Q: What does HSE06@PBE give for orthorhombic perovskite calcium hafnate ((100) biaxial strain, ε = +0.5%)?
A: The calculated minimum vertical band gap is 6.451 eV.

Q: What does r²SCAN give for Zr2Ti2Ge3Si5 (C2)?
A: The N(E) within ~0.4 eV of E_F is 0.329 states/eV per atom.

Task: estimate the GGA-PBE result for defect chalcopyrite zinc indium selenide ((001) biaxial strain, ε = -2%).
Answer: average volume per atom 27.8 Å³ per atom
In experiments on unstrained ZnIn2Se4 (I-4), the volume is 26.60 Å³/atom (diffraction).

Q: What does GGA-PBE give for cotunnite HfO2 (Pnma) (at 4.5 GPa)?
A: The lattice parameter a is 5.531 Å, the unit-cell parameter b is 3.303 Å, the cell length c is 6.461 Å, the crystallographic density D_x is 11.84 g/cm^3, the mean nearest-neighbor separation is 2.136 Å and the shortest O–neighbor distance in the first coordination shell is 2.124 Å.
Experiment gives HfO2 (phase not stated) at ambient pressure a density of 10.2 g/cm³.